{"compound": "HfN electrode on a HfO₂/SiO₂ dielectric bilayer (1.8 nm/0.7 nm) with the oxygen plane containing 1 nitrogen and the second plane containing 2 oxygen", "method": "Our DFT code (LDA)", "transistor threshold voltage VTH [V]": -0.0820, "base-10 logarithm of the gate leakage current density [A/cm²]": -2.26, "Qch/q [10¹²/cm²]": 12.5, "effective work function φ_eff [eV]": 4.12, "work of separation W_sep [J/m2]": 6.33}
{"compound": "orthorhombic thorium(IV) selenide", "space_group": "Pnma, #62", "method": "r2SCAN+rVV10", "formation enthalpy [eV/atom]": -2.04}
{"compound": "tetragonal MnCu₅Be₂", "space_group": "I4/mmm, #139", "method": "r2SCAN meta-GGA", "remark": "the magnetic order is undecided", "maximum on-site magnetic moment [Bohr magnetons]": 3.94, "magnetic polarization J [T]": 0.56, "Fermi-level spin polarization magnitude [%]": 1, "E(lowest non-FM order) − E(FM) [meV per magnetic atom]": 3.2}
{"compound": "marcasite-type FeP2", "space_group": "Pnnm", "method": "r2SCAN meta-GGA", "G [GPa]": 170, "E [GPa]": 392}
{"compound": "hexagonal PdPtAs", "space_group": "P-62m, #189", "method": "r2SCAN meta-GGA", "average volume per atom [Å³ per atom]": 16.0}
{"compound": "SnS with 50% SnSe, doped with 10^17.5 cm⁻³ K, grown at 400 °C with anion share 0.9", "method": "VASP (PBEsol with hybrid band edges)", "log₁₀(p/cm⁻³)": 18.55, "acceptor ionization energy EA [eV]": 0.00237, "μ − μ_sat [eV]": -0.314}
{"compound": "TaC gate on 2.5 nm HfO₂ with a 0.5 nm SiO₂ interfacial layer, 3 N in the oxygen plane and 2 Hf in the plane of contact", "method": "PBEsol rigid separation", "work of separation W_sep [J/m2]": 7.32}
{"compound": "orthorhombic Tl₂TiO₃", "space_group": "Cmc2₁, #36", "method": "r2SCAN meta-GGA", "formation enthalpy [eV/atom]": -2.00}
{"compound": "cubic Mg₂SiS₄", "space_group": "Fd-3m, #227", "method": "HSE06 hybrid DFT", "calculated energy gap [eV]": 2.23}
{"compound": "LaCuGe", "space_group": "P-6m2", "method": "r2SCAN meta-GGA", "formation enthalpy [eV/atom]": -0.72}
{"compound": "rhombohedral CuNiO₃", "space_group": "R-3, #148", "method": "r2SCAN meta-GGA", "magnetization M [Bohr magnetons per atom]": 0.20}
{"compound": "cubic RhIr₆Al", "space_group": "Fm-3m, #225", "system": "Hᵢ center", "method": "r2SCAN meta-GGA", "binding energy for single-H insertion [eV]": -0.74, "partial atomic volume of a single added H atom [Å³]": 2.7, "net spin moment change of the simulation cell after inserting one hydrogen atom [Bohr magnetons]": 0.00}
{"compound": "P-copper tungsten sulfide", "method": "HSE06+D3", "calculated minimum direct band gap [eV]": 2.63, "mass density [g/cm³]": 5.04, "signed distance to the hull of all other phases (positive above) [meV per atom]": 124}
{"compound": "orthorhombic Li₂SrO₂", "space_group": "Pnma, #62", "method": "r2SCAN meta-GGA", "mass density [g/cm³]": 4.02, "signed distance to the hull of all other phases (positive above) [meV per atom]": 84, "atomisation energy per atom [eV/atom]": 4.42}
{"compound": "orthorhombic aluminium orthovanadate", "space_group": "Cmcm, #63", "method": "r2SCAN meta-GGA", "average volume per atom [Å³ per atom]": 10.8}
{"compound": "crystal of BP with silicon doping of 10^19.6 per cm³, thermally annealed at 700 °C following 1100 °C growth at anion share 0 under hydrogen at 10^−1 bar", "method": "HSE (25% exact exchange, 33% in cubic BN)", "acceptor ionization energy EA [eV]": 0.0895}
{"compound": "GdRu3Si2", "space_group": "P6/mmm", "method": "r2SCAN meta-GGA", "average volume per atom [Å³ per atom]": 16.1}
{"compound": "tetragonal ZrSnTe", "space_group": "P4/nmm, #129", "method": "r2SCAN meta-GGA", "formation enthalpy [eV/atom]": -0.78}
{"compound": "Si–30% Ge alloy with gallium doping of 10^18 cm⁻³, grown at 650 °C under a hydrogen partial pressure of 10^−2 bar and post-annealed at 375 °C", "method": "VASP (PBEsol with hybrid band edges)", "log₁₀(p/cm⁻³)": 17.89, "acceptor ionization energy EA [eV]": 0.0326, "log10 of the solubility limit in cm⁻³": 19.37, "μ − μ_sat [eV]": -0.466}
{"compound": "WS2: monolayer WS2 with 3 S removed, structure 021dd7", "method": "r2SCAN meta-GGA", "E − E_initial [eV]": -0.44}
{"compound": "rhombohedral diyttrium trisulfide", "space_group": "R-3c, #167", "method": "r2SCAN+rVV10", "average volume per atom [Å³ per atom]": 25.1, "experiment": "Y2S3 (P21/m): volume = 23.57 Å³/atom (293 K, diffraction)"}
{"compound": "GaAs, doped with 10^20.46 cm⁻³ Be, grown at 900 °C with anion share 0.53", "method": "VASP (PBEsol)", "log₁₀(p/cm⁻³)": 20.46, "log10 of the solubility limit in cm⁻³": 20.80, "μ − μ_sat [eV]": -0.234}
{"compound": "monoclinic MgGeS₃", "space_group": "Cc, #9", "method": "r2SCAN meta-GGA", "magnetization M [Bohr magnetons per atom]": 0.00}
{"compound": "monoclinic BiTe₂", "space_group": "C2/m, #12", "method": "r2SCAN+rVV10", "formation enthalpy [eV/atom]": -0.12}
{"compound": "tetragonal LuPdAg₂", "space_group": "P4/mmm, #123", "method": "DFT (PBEsol)", "formation enthalpy [eV/atom]": -0.39}
{"compound": "orthorhombic yttrium monoaluminate", "space_group": "Imma, #74", "method": "r2SCAN+rVV10", "magnetization M [Bohr magnetons per atom]": 0.00}
{"compound": "SrHI", "space_group": "P4/nmm", "method": "vdW-DF3-opt2", "magnetization M [Bohr magnetons per atom]": 0.00}
{"compound": "tetragonal Pd₂CuAg₅", "space_group": "P4/mmm, #123", "method": "r2SCAN meta-GGA", "mass density [g/cm³]": 10.61, "signed distance to the hull of all other phases (positive above) [meV per atom]": 25, "atomisation energy per atom [eV/atom]": 3.36, "DOS at EF [per eV per atom]": 0.26}
{"compound": "RhGa (B₂) (Ga richness: 0.8)", "method": "Quantum ESPRESSO (PBE, unrelaxed)", "dominant facet fraction [%]": 49.4, "average work function Φ_avg [eV]": 4.73, "spread of the work function Φ [meV]": 234}
{"compound": "cubic NaLiPtGa", "space_group": "F-43m, #216", "method": "r2SCAN+rVV10", "formation enthalpy [eV/atom]": -0.41}
{"compound": "AcPd2Al3", "space_group": "Cmcm", "method": "r2SCAN meta-GGA", "formation enthalpy [eV/atom]": -0.81}
{"compound": "triclinic Ca₂MgTeO₆", "space_group": "P-1, #2", "method": "r2SCAN meta-GGA", "average volume per atom [Å³ per atom]": 13.0}